Simulation summary

CoFe3 (P4/mmm, tetragonal) / PBEsol / cell parameter a 2.796 Å / c 5.624 Å / calculated density 8.551 g/cm³ / average nearest-neighbor distance 2.424 Å / shortest interatomic distance d_min 2.422 Å
PbSn4Se5 (I4/mmm), Cl substituting for Se (next to 4 Pb and 2 Sn), 10% Cl / r2SCAN (remark: doubtful: the k-mesh, or the interpolation on it, may be too coarse) / cell parameter a 4.279 Å / average distance from the dopant site to its 6 nearest neighbors 3.112 Å / relative change in volume per atom 0.944 %
O3-NaRhO2 (R-3m), under -3% of biaxial strain in the (0001) plane / PBEsol / cell parameter a 3.028 Å / c 15.78 Å; vs observed: unstrained NaRhO2 (R-3m): a = 3.097, c = 15.527 Å (diffraction)
TiWGa6 (C2/m) / PBE / cell parameter a 9.466 Å / b 3.786 Å / c 7.625 Å / calculated density 8.627 g/cm³ / average nearest-neighbor distance 2.681 Å / conventional-cell β 113.7 deg
ordered CdMo0.5W0.5O4 (P2, monoclinic) / r2SCAN / cell parameter a 5.056 Å / b 5.899 Å / c 5.073 Å
MgO4SiZn (Imma, orthorhombic) / r2SCAN / cell parameter a 5.617 Å / b 5.757 Å / c 8.475 Å
LaPdRuSn2 (I-4m2) / PBE / cell parameter a 4.462 Å / c 11.48 Å / calculated density 8.479 g/cm³ / average nearest-neighbor distance 2.808 Å / shortest interatomic distance d_min 2.641 Å
CdCuO6Sn2 (R3, rhombohedral) / PBEsol / cell parameter a 5.410 Å / c 14.31 Å / calculated density 6.995 g/cm³ / average nearest-neighbor distance 2.074 Å / mean nearest-neighbour (NN) distance of tin for a coordination number of 6 2.094 Å
CdIrO6Sr3 (R-3c, rhombohedral), substitutional iron impurity at the iridium site, 1 out of 4 / LDA / cell parameter a 9.389 Å / c 11.49 Å / average distance from the dopant site to its 6 nearest neighbors 1.892 Å / relative change in volume per atom -1.147 %
cubic perovskite barium metastannate, substitutional gold impurity at the barium site, x_Au = 12.5% / r2SCAN / cell parameter a 4.131 Å / relative change in volume per atom -0.319 %
MoSe8TaW2 (Pmm2, orthorhombic), substitutional phosphorus impurity at the selenium site (next to 1 Mo and 2 W), 1 out of 16 / PBE+D3(BJ) / cell parameter a 3.320 Å / b 12.50 Å / c 5.750 Å / average distance from the dopant site to its 3 nearest neighbors 2.416 Å / relative change in volume per atom -1.259 %
tetrataenite (FeNi) / PBEsol / cell parameter a 2.483 Å / c 3.530 Å / calculated density 8.739 g/cm³ / average nearest-neighbor distance 2.483 Å / shortest interatomic distance d_min 2.483 Å; vs observed: a = 2.533, c = 3.582 Å (tetrataenite, X-ray diffraction); FeNi (tetrataenite, P4/mmm): density = 8.275 g/cm³ (calculated from cell)
trimolybdenum silicide (Mo3Si) (Fm-3m, cubic), substitutional indium impurity at the silicon site, 1 out of 8 / r2SCAN / cell parameter a 6.215 Å / average distance from the dopant site to its 8 nearest neighbors 2.764 Å / relative change in volume per atom 1.841 %
PtS2Se2Zr (Pm, monoclinic) / PBE+D3(BJ) / cell parameter a 5.767 Å / b 3.665 Å / c 5.940 Å / calculated density 6.725 g/cm³ / average nearest-neighbor distance 2.487 Å / conventional-cell β 90.90 deg
gamma-indium(II) selenide / PBE+D3(BJ) / cell parameter a 4.039 Å / c 24.90 Å; vs observed: a = 4, c = 24.946 Å (γ-3R, single crystal)
AgMg14Sb (P-6m2, hexagonal) / r2SCAN / cell parameter a 6.272 Å / c 10.22 Å